Calculated properties

When CuInW2O8 (C2/c) is measured, the volume is 11.68 Å³/atom (diffraction). We ran PET-OMAD-S (machine-learned potential) on CuInW2O8 (space group No. 15) and found that its average volume per atom is 12 Å³/atom.
We ran r2SCAN on LaLu5ScAlO12 (space group No. 8) and found that its average volume per atom is 13 Å³/atom.
We ran r2SCAN on MgCd4HgSe4S2 (space group Cm) and found that its average volume per atom is 27 Å³/atom.
We ran PBE on L10 NiCu and found that its average volume per atom is 11 Å³/atom.
When B4SbP3 (space group P-43m) is calculated with LDA, the average volume per atom is 13 Å³/atom.
We ran PBEsol on RhAuPb4 (space group No. 97) and found that its average volume per atom is 23 Å³/atom.
When Na3YIn2S6 (space group No. 12) is calculated with LDA, the average volume per atom is 21 Å³/atom.
When Ga2Te2ClI (space group No. 10) is calculated with PET-MAD-S 1.6+D3(BJ) (machine-learned potential), the average volume per atom is 32 Å³/atom.
When BiSbSe3 (space group No. 160) is calculated with PET-OMAD-S+D3(BJ) (machine-learned potential), the average volume per atom is 26 Å³/atom.
When GaB3As4 (space group No. 215) is calculated with PBE, the average volume per atom is 16 Å³/atom.
When HfZrVSe6 (space group P3m1) is calculated with PBE+D3(BJ), the average volume per atom is 22 Å³/atom.
When CaSO4 (Cmcm) is measured, the volume is 12.73 Å³/atom (diffraction). When anhydrite (CaSO4) is calculated with PBEsol, the average volume per atom is 13 Å³/atom.
Experiment gives Ge2N2O (Cmc21) a volume of 13.68 Å³/atom (diffraction). We ran PBE on Ge2N2O (space group No. 36) and found that its average volume per atom is 14 Å³/atom.
When LaBi3Sc2Al2O12 (space group No. 81) is calculated with SevenNet-0 (machine-learned potential), the average volume per atom is 12 Å³/atom.
We ran SevenNet-l3i5 (machine-learned potential) on ordered Si0.5Ge0.5 (space group No. 166) and found that its average volume per atom is 22 Å³/atom.
We ran PBEsol on ordered NiGe0.5Si0.5 (space group No. 11) and found that its average volume per atom is 12 Å³/atom.
We ran PBEsol on ordered CdSe0.75S0.25 (space group No. 215) and found that its average volume per atom is 27 Å³/atom.
We ran SCAN on Al2NAs (space group No. 156) and found that its average volume per atom is 16 Å³/atom.
We ran PBE on BaSrZr2O6 (space group No. 31) and found that its average volume per atom is 15 Å³/atom.
We ran PBE on 2H-GeC and found that its average volume per atom is 12 Å³/atom.
When CoPd2Ni (space group No. 160) is calculated with MACE-MPA-0 (machine-learned potential), the average volume per atom is 13 Å³/atom.
We ran PBE+D3(BJ) on SnGeSi2O8 (space group C2) and found that its average volume per atom is 14 Å³/atom.
In the lab, LaScO3 (Pnma) shows a volume of 13.31 Å³/atom (diffraction). We ran MACE-MPA-0 (machine-learned potential) on LaScO3 (space group No. 11) and found that its average volume per atom is 16 Å³/atom.
When In2GaSb3 (space group Cc) is calculated with PBE, the average volume per atom is 34 Å³/atom.
We ran PBEsol on YZnSiN3 (space group No. 9) and found that its average volume per atom is 12 Å³/atom.
When ZrBeSi (space group No. 194) is calculated with PBE, the average volume per atom is 15 Å³/atom.
We ran PBEsol on In5GaN6 (space group P-4m2) and found that its average volume per atom is 15 Å³/atom.
We ran MACE-MPA-0+D3(BJ) (machine-learned potential) on In2NP (space group No. 156) and found that its average volume per atom is 20 Å³/atom.
We ran PET-OMat-S (machine-learned potential) on Sc2AlN3 (space group No. 71) and found that its average volume per atom is 11 Å³/atom.
When InGa2Sb3 (space group Imm2) is calculated with PBE, the average volume per atom is 32 Å³/atom.
When HgCdSTe (space group No. 156) is calculated with r2SCAN, the average volume per atom is 31 Å³/atom.
When ZnCd5S6 (space group No. 157) is calculated with PET-OMat-S+D3(BJ) (machine-learned potential), the average volume per atom is 24 Å³/atom.